As substituting for Se (next to 3 Cd and 1 Zn) in CdZnSe2 (P3m1) (1 in 18) was studied in HSE06 (remark: doubtful: the k-mesh, or the interpolation on it, may be too coarse), where its calculated widest gap near the Fermi level equals 0.862 eV. In experiments on undoped CdZnSe2 (alloy, F-43m), the band gap is 2.1 eV (experimental value quoted from Adachi's 2009 compilation). Within HSE06, a Ca atom occupying a Ba lattice site in BaSb2O6 (P-31m) (1 in 6) is found to have a calculated widest gap near the Fermi level of 4.434 eV and a calculated gap between filled and empty levels of 4.434 eV. A neutral O interstitial in WMoO4 (P-6m2) (24-atom cell) was studied in HSE06@PBE, where its calculated widest gap near the Fermi level equals 1.347 eV and its calculated gap between filled and empty levels equals 1.347 eV. ordered Ge0.5Si0.5C (R3m) was studied in HSE06@PBE, where its calculated widest gap near the Fermi level equals 1.116 eV and its calculated gap between filled and empty levels equals 1.116 eV. Within PBE0@PBE, a neutral O vacancy (3-fold site) in Zr3GeO8 (I-42m) (24-atom cell) is found to have a calculated widest gap near the Fermi level of 3.422 eV and a calculated gap between filled and empty levels of 2.302 eV. Within PBE0@PBE, CuAu-ordered GaP0.5As0.5 is found to have a calculated widest gap near the Fermi level of 2.489 eV and a calculated gap between filled and empty levels of 2.489 eV. When GaP0.5As0.5 (alloy, F-43m) is measured, the band gap is 2.05 eV. SnSi11 (P3m1) was studied in LAK, where its calculated widest gap near the Fermi level equals 0.341 eV and its calculated gap between filled and empty levels equals 0.341 eV. A neutral O vacancy (3-fold site) in Na2SO4 (Cmcm) (28-atom cell) was studied in HSE06@PBE, where its calculated widest gap near the Fermi level equals 5.892 eV and its calculated gap between filled and empty levels equals 5.892 eV. A neutral O vacancy (6-fold site) in hexagonal Y2O3 (P-3m1) (30-atom cell) was studied in PBE, where its calculated widest gap near the Fermi level equals 2.443 eV and its calculated gap between filled and empty levels equals 1.348 eV. In the lab, undoped Y2O3 (Ia-3) shows a band gap of 5.6 eV (approximate). Within HSE06, a Si atom occupying an As lattice site (site 1 of 2) in Na2LiGaAs2 (Cmce) (1 in 8) is found to have a calculated widest gap near the Fermi level of 0.710 eV, a calculated gap between filled and empty levels of 0.382 eV, a net spin moment of the cell of 1 μB and a largest spin moment on one atom of 0.166 μB. A neutral N vacancy in alpha-LiH2N (32-atom cell) was studied in HSE06, where its calculated widest gap near the Fermi level equals 3.451 eV, its calculated gap between filled and empty levels equals 1.293 eV, its net spin moment of the cell equals 1 μB and its largest spin moment on one atom equals 0.070 μB. A neutral O vacancy (next to 1 Nb) in tetragonal perovskite KNbO3 (30-atom cell) was studied in HSE06 (remark: doubtful: the moment doesn't fit the electron count, so bands are partly filled on this k-mesh), where its calculated widest gap near the Fermi level equals 2.938 eV, its calculated gap between filled and empty levels equals 0.000 eV, its net spin moment of the cell equals 0.500 μB and its largest spin moment on one atom equals 0.049 μB. Within PBE+D3(BJ), a Zn atom occupying a Ga lattice site (next to 1 Ga and 3 S) in GaAlSeS (P3m1) (1 in 8) (remark: doubtful: the moment doesn't fit the electron count, so bands are partly filled on this k-mesh) is found to have a calculated widest gap near the Fermi level of 0.759 eV and a calculated gap between filled and empty levels of 0.000 eV. Within PBE+D3(BJ), 4H-ZnS is found to have a calculated widest gap near the Fermi level of 2.382 eV and a calculated gap between filled and empty levels of 2.382 eV. As measured, it has a band gap of 3.85 eV (4H). A Si atom occupying a P lattice site in Li2PNO2 (Cmc2_1) (1 in 6) was studied in r2SCAN0, where its calculated widest gap near the Fermi level equals 6.136 eV, its calculated gap between filled and empty levels equals 1.586 eV, its net spin moment of the cell equals 1 μB and its largest spin moment on one atom equals 0.443 μB. SiC (Cm) was studied in WC, where its calculated widest gap near the Fermi level equals 2.028 eV and its calculated gap between filled and empty levels equals 2.028 eV. In experiments on SiC (4H, P63mc), the band gap is 3.25 eV (300 K). Within B3LYP, an As atom occupying a Si lattice site in SrCaSi (Pnma) (25% As) is found to have a calculated widest gap near the Fermi level of 0.961 eV and a calculated gap between filled and empty levels of 0.000 eV. GaAl5N6 (Cm) was studied in HSE06@PBE, where its calculated widest gap near the Fermi level equals 4.887 eV and its calculated gap between filled and empty levels equals 4.887 eV. InGa4AlN6 (P3m1) was studied in PBE, where its calculated widest gap near the Fermi level equals 1.109 eV and its calculated gap between filled and empty levels equals 1.109 eV. Within PBEsol+D3(BJ), a neutral Al vacancy (site 1 of 3) in Ga4Al3As7 (Cm) (42-atom cell) is found to have a calculated widest gap near the Fermi level of 0.555 eV and a calculated gap between filled and empty levels of 0.000 eV. Li2ZrTeO6 (R3) was studied in r2SCAN, where its calculated widest gap near the Fermi level equals 3.744 eV and its calculated gap between filled and empty levels equals 3.744 eV. Measurements on it find a band gap of 4.06 eV. Within HSE06, KLiTe (P4/nmm) (under +1.5% of biaxial strain in the (001) plane) is found to have a calculated widest gap near the Fermi level of 3.347 eV and a calculated gap between filled and empty levels of 3.347 eV. Within HSE03, a neutral Cd-on-Zn antisite (site 2 of 2) in ordered Cd0.5Zn0.5O (P3m1) (32-atom cell) is found to have a calculated widest gap near the Fermi level of 1.005 eV and a calculated gap between filled and empty levels of 1.005 eV. Within HSE06@PBE, β-ZrNCl is found to have a calculated widest gap near the Fermi level of 2.979 eV and a calculated gap between filled and empty levels of 2.979 eV. Experiment gives it a band gap of 2.5 eV. A Bi atom occupying a Te lattice site (next to 4 Cd) in MgCd2SeTe2 (P3m1) (1 in 8) was studied in LAK (remark: doubtful: the moment doesn't fit the electron count, so bands are partly filled on this k-mesh), where its calculated widest gap near the Fermi level equals 0.724 eV and its calculated gap between filled and empty levels equals 0.000 eV. A Cd atom occupying an Al lattice site (next to 3 As and 1 P) in ordered AlP0.5As0.5 (R3m) (1 in 14) was studied in PBEsol, where its calculated widest gap near the Fermi level equals 1.111 eV and its calculated gap between filled and empty levels equals 0.000 eV. A neutral O vacancy (4-fold site) in ordered Sn0.5Si0.5O2 (P-42_1m) (24-atom cell) was studied in PBE, where its calculated widest gap near the Fermi level equals 2.472 eV and its calculated gap between filled and empty levels equals 2.472 eV. A S atom occupying a Se lattice site in ordered GaTe0.75Se0.25 (P3m1) (1 in 4) was studied in HSEsol, where its calculated widest gap near the Fermi level equals 0.721 eV and its calculated gap between filled and empty levels equals 0.721 eV. A Br atom occupying an I lattice site (site 1 of 2) in beta-BiI (1 in 12) was studied in HSEsol, where its calculated widest gap near the Fermi level equals 0.935 eV and its calculated gap between filled and empty levels equals 0.935 eV. Measurements on BiI (C2/m) find a band gap of 0.14 eV (ARPES on cleaved). Within r2SCAN+rVV10, ordered MoS1.5Te0.5 (P1) is found to have a calculated widest gap near the Fermi level of 0.742 eV and a calculated gap between filled and empty levels of 0.742 eV. A Se atom occupying a S lattice site in hexagonal CdS (1 in 18) was studied in PBE, where its calculated widest gap near the Fermi level equals 1.065 eV and its calculated gap between filled and empty levels equals 1.065 eV. When undoped CdS (hexagonal, P63mc) is measured, the band gap is 2.42 eV. Within HSE06, a Pb atom occupying an In lattice site in a sheet of ordered In0.5Ga0.5Se (1 in 9) is found to have a calculated widest gap near the Fermi level of 1.122 eV, a calculated gap between filled and empty levels of 0.380 eV and a largest spin moment on one atom of 0.199 μB.